Task: estimate the PET-OMat-S (machine-learned potential) result for Fe₃Se₃Tl [P6₃/m, #176].
Answer: wavenumber of the lowest-lying optical phonon at the Brillouin zone centre (negative if imaginary) 22.67 cm^-1

Q: What does PET-OMat-S (machine-learned potential) give for Mn₂O₄Si [Fd3̄m, #227] (remark: not the ground state)?
A: The V/N is 10.9 A^3/atom.
Measurements on Mn2O4Si (Pnma) find a volume of 11.62 Å³/atom (diffraction).

Task: estimate the PBE+D3(BJ) result for MoSe₄W [P6̄m2, #187] (-1.6% biaxial strain in the (0001) plane).
Answer: V/N 19.3 A^3/atom

Task: estimate the PBEsol result for Ti3Cr2N5 [C2/m].
Answer: lattice constant a 9.240 Å, lattice parameter b 4.169 Å, lattice constant c 6.534 Å, theoretical density 5.891 g/cc, mean nearest-neighbour (NN) spacing 2.048 Å and β (conventional cell) 134.6 °

Task: estimate the RPBE result for MoFeB2 [Pmc21].
Answer: net magnetization 0.42 μB/atom

Q: What does PBE0 give for Cd₂MgTe₄Zn [Cm, #8]?
A: The calculated bandgap energy is 2.58 eV.

Q: What does PBE+U give for O₇Pb₃V₂ [Ccce, #68]?
A: The lattice constant a is 5.632 Å, the lattice parameter b is 21.34 Å and the lattice constant c is 5.632 Å.

Q: What does PBE+D3(BJ) give for W2Mo2SeS7 [Cm] (+2% biaxial strain in the (100) plane)?
A: The first-shell W bond distance (max.) is 2.541 Å and the ε_⊥ (normal to the (100) plane) is -0.669 %.

Task: estimate the PBEsol result for IrNi₂Si₆ [Immm, #71].
Answer: V/N 13.8 A^3/atom

Q: What does LDA give for AlAs₂In₂Sb [Imm2, #44] (+2% uniaxial strain along [001], other dimensions held)?
A: The wavenumber of the lowest-lying optical phonon at the Brillouin zone centre (negative if imaginary) is 47.92 cm^-1.

Q: What does AM05 give for Mn₂OS [P6̄m2, #187] (at 10 GPa)?
A: The net magnetization is 1.16 μB/atom.

Q: What does WC give for Li₂O₆SbTa [R3̄, #148]?
A: The electron band mass is 0.64 m_e.

Task: estimate the PBEsol result for Mg2ZrO4 [Imma] (+2% uniaxial strain along [010]).
Answer: first-shell O bond distance (max.) 2.125 Å and avg. transverse strain ε_T -0.610 %

Task: estimate the PBE result for magnesite (CMgO₃) [R3̄c, #167] (-1.5% biaxial strain in the (11-20) plane).
Answer: electron band mass 1.22 m_e

Q: What does PBE give for HfSe₈Sn₂Zr [C2, #5] (-3% biaxial strain in the (010) plane, other dimensions held)?
A: The calculated bandgap energy is 0.79 eV.

Q: What does PET-OMAD-S (machine-learned potential) give for PbSi₅Sn₂ [Cmm2, #35]?
A: The wavenumber of the lowest-lying optical phonon at the Brillouin zone centre (negative if imaginary) is 42.65 cm^-1.

Task: estimate the LDA result for In3Ga2Al2P7 [R3m] (+1.2% biaxial strain in the (10-10) plane).
Answer: V/N 22.3 A^3/atom

Task: estimate the r2SCAN result for PbZrO3 [I4/m].
Answer: electron band mass 0.43 m_e

Q: What does PBEsol give for rock-salt SrSe [Fm-3m] (+3% biaxial strain in the (001) plane)?
A: The V/N is 31.3 A^3/atom.
In experiments on unstrained SrSe (Fm-3m), the volume is 30.23 Å³/atom (diffraction).

Task: estimate the PBE result for Li₂MgSb [P4/mmm, #123].
Answer: elastic stiffness coefficient c13 11.57 GPa, elastic stiffness coefficient c33 65.78 GPa, elastic stiffness coefficient c44 24.52 GPa, polycrystalline Poisson's ratio ν (Hill average) 0.175, longitudinal wave velocity of the polycrystalline aggregate 4.728 km/s and v_t (polycrystal) 2.967 km/s

Q: What does PBE give for PtGe3SSe3 [R3m]?
A: The theoretical density is 6.862 g/cc, the mean nearest-neighbour (NN) spacing is 2.709 Å, the lattice constant a is 3.911 Å, the lattice constant c is 37.38 Å and the avg. NN distance at the Pt site (6 neighbors) is 2.635 Å.

Q: What does HSE06@PBE give for C₄SiSn₃ [P4̄3m, #215] (+1.6% biaxial strain in the (001) plane)?
A: The calculated minimum vertical band gap is 2.283 eV.

Task: estimate the PBE+U result for Cr₄F₆Mg₃O₆ [I4̄3m, #217].
Answer: net magnetization 0.63 μB/atom

Task: estimate the PBEsol result for Al₅As₆In [Pmm2, #25].
Answer: directionally averaged hole effective mass (harmonic mean) 0.375 m_e, Hill-averaged shear modulus G_H 37.14 GPa, Young's modulus E in the Hill approximation 94.53 GPa, polycrystalline Poisson's ratio ν (Hill average) 0.273 and empirical-model Hv 5.607 GPa

Task: estimate the PBE+U result for Lu₄Mn₃O₁₀ [I4/mmm, #139].
Answer: lattice constant a 3.854 Å and lattice constant c 27.30 Å

Q: What does GLLB-SC give for Ge₄SSeTe₂ [Pm, #6] (+1.12% shear strain between [100] and [010])?
A: The directionally averaged hole effective mass (harmonic mean) is 0.207 m_e.

Q: What does r2SCAN give for LiNiO₇P₂ [C2, #5]?
A: The highest spin magnetic moment among all atomic sites is 0.979 μ_B.

Task: estimate the r²SCAN+rVV10 result for a two-dimensional crystal of Ge₂SeTe (remark: doubtful).
Answer: electron band mass 0.59 m_e

Task: estimate the MACE-MPA-0 (machine-learned potential) result for Li2Au3Cl6 [C2/m] (at 1.5 GPa).
Answer: V/N 22.6 A^3/atom

Q: What does rSCAN give for Cr₂N₄TiZr [Pmm2, #25] (remark: doubtful: it includes the strain energy of another functional's geometry)?
A: The ΔH_f is -1.34 eV atom⁻¹.

Task: estimate the GFN1-xTB (tight binding) result for GeSi₂ [C2/m, #12] (-1.5% uniaxial strain along [100]).
Answer: strain energy 1.663 meV/atom and applied uniaxial stress (σ > 0 for tension) -1.554 GPa

Q: What does PW91+SOC give for rock-salt ZrN [Fm-3m] (at 10 GPa)?
A: The density of states within about 0.2 eV of the Fermi energy is 0.329 states/eV per atom and the average electron speed at the Fermi level is 10.22 10⁵ m/s.